| Compound | Symmetry | Case | Method | Remark | Result | observed |
|---|---|---|---|---|---|---|
| ordered Sn0.5Ge0.5N | Ima2 | +3% biaxial strain in (010), no Poisson relaxation | DFT-r2SCAN | - | calculated E_g^dir 1.925 eV | - |
| NaCl-type AgCl | - | biaxially strained by +1.6% in the (111) plane | PBE+D3(BJ) | without LO-TO splitting | highest-frequency Γ mode without LO–TO splitting 119 cm-1 | unstrained AgCl (Fm-3m): highest zone-centre phonon = 105 cm⁻¹ (290 K, far-infrared reflection) |
| AlHf2VO8 | I-4 | - | PET-OMat-S (machine-learned potential) | - | lowest Γ-point phonon frequency excluding acoustic modes (imaginary reported as negative) 122.1 cm-1 | - |
| HILi6S2 | C2 | biaxially strained by -1.5% in the (001) plane | PBEsol+D3 | - | hole conductivity effective mass (directional harmonic mean) 1.099 mₑ; elastic strain energy 1.344 meV atom⁻¹; mean biaxial stress (tension positive) -0.829 GPa | - |